DFT results

In (I4/mmm), +0.5% biaxial strain in the (110) plane
functional: DFT-PBE
cell volume per atom: 28.0 Å3/atom
lab value: unstrained In (I4/mmm): volume = 26.14 Å³/atom (diffraction)

layered LCO (R-3m), -1.2% (0001) biaxial strain
functional: PET-OMat-S (machine-learned potential)
strain energy Es: 2.800 meV per atom
average of the two in-plane principal stresses (tension taken as positive): -4.664 GPa

ordered Ge0.75Si0.25 (P-4m2), +1.5% [001] uniaxial strain
functional: DFT-PBEsol
cell volume per atom: 22.1 Å3/atom

cubic boron arsenide, +1.6% (111) biaxial strain
functional: GFN1-xTB (tight binding)
cell volume per atom: 13.4 Å3/atom
lab value: unstrained BAs (F-43m): volume = 13.63 Å³/atom (diffraction)